Calculated properties

Task: estimate the PET-MAD-S 1.6+D3(BJ) (machine-learned potential) result for InGaSSe (P-6m2, no. 187) ((0001) in-plane biaxial strain of +2%).
Answer: volume 25.7 A^3/atom

Q: What does DFT (PBEsol) give for CdHgZnS3 (P3m1, no. 156) ((0001) in-plane biaxial strain of -3.6%)?
A: The volume is 22.1 A^3/atom.

Q: What does PBE+D3(BJ) give for WReS2Te2 (P3m1, no. 156)?
A: The volume is 20.1 A^3/atom.

Q: What does PBE+U give for Rb3MnF5 (P4/mbm)?
A: The volume is 21.2 A^3/atom.

Q: What does DFT (PBEsol) give for Fe3CoPdNi7 (Pmm2)?
A: The volume is 11.0 A^3/atom.

Task: estimate the vdW-DF-C09 result for NaLiNb2O6 (R3, no. 146) (at p = 2 GPa).
Answer: volume 11.2 A^3/atom

Q: What does DFT (PBEsol) give for Ta2O5 (Cmmm, no. 65)?
A: The volume is 13.8 A^3/atom.
In the lab, Ta2O5 (Pmmm) shows a volume of 12.73 Å³/atom (diffraction).

Task: estimate the PW91 result for D03 Fe3Ga (Fm-3m).
Answer: volume 11.9 A^3/atom
In the lab, Fe3Ga (Pm-3m) shows a volume of 12.45 Å³/atom (diffraction).

Task: estimate the PET-OMat-S+D3(BJ) (machine-learned potential) result for CdInAlO4 (R3m, no. 160).
Answer: volume 12.5 A^3/atom

Task: estimate the DFT-LDA result for anhydrite (CaSO4).
Answer: volume 12.2 A^3/atom
When it is measured, the volume is 12.73 Å³/atom (diffraction).

Task: estimate the MACE-MPA-0 (machine-learned potential) result for BaSrZr2O6 (Pmm2, no. 25) (-2.4% [001] uniaxial strain).
Answer: volume 14.9 A^3/atom

Task: estimate the DFT (PBE) result for ZrNbN2 (P4/mmm, no. 123) ((001) in-plane biaxial strain of +3.6%).
Answer: volume 12.1 A^3/atom

Task: estimate the r2SCAN meta-GGA result for Pd (Fm-3m).
Answer: volume 15.0 A^3/atom
In the lab, Pd (Fm-3m) shows a volume of 14.71 Å³/atom (diffraction).

Q: What does SevenNet-l3i5 (machine-learned potential) give for LaAlGe (I4_1md, no. 109)?
A: The volume is 23.7 A^3/atom.
Experimentally, it has a volume of 23.23 Å³/atom (diffraction).

Q: What does RPBE give for SnMgSeTe (P3m1, no. 156)?
A: The volume is 35.8 A^3/atom.

Q: What does rVV10 give for trigonal Ge2Sb2Te5?
A: The volume is 31.6 A^3/atom.